Calculated properties

According to r2SCAN+rVV10, rubidium silver bismuth chloride (space group I4/m) has an energy of formation of -1.60 eV/atom. When NaBF4 (Cmcm) is measured, the formation enthalpy is -1844.7 kJ/mol, or -3.1865 eV/atom (298 K). According to r2SCAN, sodium tetrafluoroborate (space group I4_1/a) has an energy of formation of -3.16 eV/atom. According to PBE, Al8Ni4Y (space group I4/mmm) has an energy of formation of -0.59 eV/atom. According to r2SCAN, InPt2Sc (space group P6_3/mmc) has an energy of formation of -0.99 eV/atom. According to r2SCAN, CrHfSi (space group Pnma) (without spin polarization) has an energy of formation of -0.54 eV/atom. According to r2SCAN, As4Ba2Mn3 (space group P2_1/m) has an energy of formation of -0.99 eV/atom. According to r2SCAN, BaFe7La (space group R-3m) has an energy of formation of 0.36 eV/atom. At the r2SCAN level, FeO6RuSr2 (space group P4/mbm) shows an energy of formation of -2.20 eV/atom. According to r2SCAN+rVV10, La3Ag3Sb4 (space group I-43d) has an energy of formation of -0.91 eV/atom. According to r2SCAN, Pa3S4Zr (space group R-3m) has an energy of formation of -1.71 eV/atom. At the r2SCAN+rVV10 level, AgCl5Fe (space group C2/m) shows an energy of formation of -0.86 eV/atom. At the r2SCAN+rVV10 level, Cl3Cs4I (space group P4/mmm) shows an energy of formation of -2.19 eV/atom. At the PBE level, SiH4 (space group I-43m) shows an energy of formation of 0.00 eV/atom. At the r2SCAN+rVV10 level, Li2C8(CO3) (space group P-6) shows an energy of formation of -0.84 eV/atom. At the HSE06 level, P2PtSi4 (space group C2/m) shows an energy of formation of -0.23 eV/atom. At the r2SCAN level, LuTaC2 (space group R-3m) shows an energy of formation of -0.75 eV/atom. According to r2SCAN, TiAl2 (space group P4/mmm) has an energy of formation of -0.43 eV/atom. According to r2SCAN, NiFeO(PO4) (space group C2/c) has an energy of formation of -1.91 eV/atom. According to r2SCAN, Ti4FeP (space group I422) has an energy of formation of -0.57 eV/atom. According to r2SCAN, Fe4Ge2Y (space group P4_2/mnm) (without spin polarization) has an energy of formation of 0.09 eV/atom. According to r2SCAN+rVV10, CsI6Ta (space group R-3m) has an energy of formation of -0.79 eV/atom. Experiment gives Ca2Si (Pnma) a formation enthalpy of -168 kJ/mol, or -0.5804 eV/atom (powder, 298 K, Knudsen effusion mass spectrometry and microbalance). According to HSE06+D3, cubic dicalcium silicide has an energy of formation of -0.52 eV/atom. At the r2SCAN level, SrAu2Ge2 (space group I4/mmm) shows an energy of formation of -0.51 eV/atom. At the HSE06 level, BiF7Ga2O (space group Imm2) shows an energy of formation of -2.49 eV/atom.